DFT results

When tetragonal ordered FeSn0.5Ge0.5 (P4/mmm, no. 123) is calculated with vdW-DF3-opt1 (remark: without LO-TO splitting), the highest zone-center phonon frequency is 292 cm⁻¹.

We ran HSE06 on cubic triiron silicide (Fe3Si) (Fm-3m, no. 225) (-2.4% uniaxial strain along [110]) (remark: without LO-TO splitting) and found that its highest zone-center phonon frequency is 336 cm⁻¹.

We ran r²SCAN+D3(BJ) on TiPb2S3Se3 (P3m1) (on the lattice of TiSn2S3Se3) (remark: without LO-TO splitting) and found that its highest zone-center phonon frequency is 315 cm⁻¹.

When orthorhombic Hg6S5Se (C222, no. 21) is calculated with r2SCAN (remark: without LO-TO splitting), the highest zone-center phonon frequency is 266 cm⁻¹.

When trigonal RbNaZnF6 (P312, no. 149) is calculated with r2SCAN (remark: doubtful: a missing or small moment may come from starting with too little spin, or none; without LO-TO splitting), the highest zone-center phonon frequency is 493 cm⁻¹.

We ran HSE06 on RhPd (I41/amd) (remark: without LO-TO splitting) and found that its highest zone-center phonon frequency is 242 cm⁻¹.

When monoclinic InGa3P2As2 (Pm, no. 6) is calculated with PBEsol (remark: without LO-TO splitting), the highest zone-center phonon frequency is 345 cm⁻¹.

We ran HSE06 on tetragonal InMnP (P4/nmm, no. 129) (on the lattice of MgMnP) (remark: doubtful; without LO-TO splitting) and found that its highest zone-center phonon frequency is 277 cm⁻¹.

When rhombohedral ordered CdS0.8Se0.2 (R3m, no. 160) is calculated with HSE06 (remark: without LO-TO splitting), the highest zone-center phonon frequency is 294 cm⁻¹.

We ran PBEsol on monoclinic KCuH2 (C2/m, no. 12) (remark: without LO-TO splitting) and found that its highest zone-center phonon frequency is 1386 cm⁻¹.

We ran PBEsol on Ag10InSn (C2/m) (remark: without LO-TO splitting) and found that its highest zone-center phonon frequency is 169 cm⁻¹.

When beta-dimagnesium silicide (+2.4% uniaxial strain along [001], other dimensions held) is calculated with LDA (remark: without LO-TO splitting), the highest zone-center phonon frequency is 279 cm⁻¹. As measured, unstrained Mg2Si (Fm-3m) has a highest zone-centre phonon of 267 cm⁻¹ (at 300 K).